Simulation summary

When Heusler ErPd2In is calculated with CHGNet 0.3.0 (machine-learned potential), the volume per atom is 19 Å³/atom. In the lab, ErPd2In (Fm-3m) shows a volume of 18.63 Å³/atom (diffraction).
When MgAgP (F-43m) is calculated with GGA-PBEsol, the volume per atom is 18 Å³/atom.